In experiments on unstrained Ag15P4S16Cl3 (I-43d), the volume is 21.49 Å³/atom (diffraction). According to PET-OMAD-S (machine-learned potential), Ag15P4S16Cl3 [I-43d] (+3% equibiaxial strain in (110)) (remark: doubtful: the cells may differ in a second way, such as a distortion that only some of them made, so their differences needn't come from the stated change) has a volume of 21.0 Å^3/atom.
At the PBEsol level, ordered ZrAuAl0.25Ga0.75 [P-43m] (under uniaxial strain of +1% in the [001] direction) shows a volume of 20.2 Å^3/atom.
At the r2SCAN level, Hf2V3Rh [R-3m] (-1% biaxial strain in the (0001) plane) shows a volume of 15.9 Å^3/atom.
At the r2SCAN level, ZrPt2Ge3 [I4/mmm] shows a volume of 17.9 Å^3/atom.
According to PBEsol, Ba2HfSnS6 [Pmn2_1] has a volume of 24.8 Å^3/atom.
According to r2SCAN, BaCdSb2 [P4/nmm] has a volume of 32.5 Å^3/atom.
At the MACE-MPA-0 (machine-learned potential) level, rock salt cobalt mononitride shows a volume of 8.2 Å^3/atom.
At the GFN1-xTB (tight binding) level, PtZr3S6Se2 [R-3m] (under uniaxial strain of +1.6% in the [0001] direction) shows a volume of 22.8 Å^3/atom.
At the rMS-RPBEl level, WCo2Zn [P4/mmm] shows a volume of 12.2 Å^3/atom.
At the MACE-MPA-0 (machine-learned potential) level, Pt7In [Fm-3m] shows a volume of 16.1 Å^3/atom.
According to r2SCAN, Ga3PAsSb [P3m1] has a volume of 23.9 Å^3/atom.
According to PBEsol, Sc5HfN5 [C2/m] has a volume of 12.3 Å^3/atom.
At the r²SCAN+D3(BJ)-ATM level, Ba2GaNbO6 [P4/mmm] shows a volume of 13.2 Å^3/atom.
At the rVV10 level, CS2 (carbon disulfide) [P4_2/mnm] (under 4.5 GPa) shows a volume of 19.9 Å^3/atom.
At the r2SCAN level, ordered Mg0.5Cd0.5S [P3m1] (+1% equibiaxial strain in (10-10)) shows a volume of 24.3 Å^3/atom.
According to PBEsol, ordered Mg0.5Zn0.5S [P1] (ordered Cm structure) has a volume of 20.8 Å^3/atom.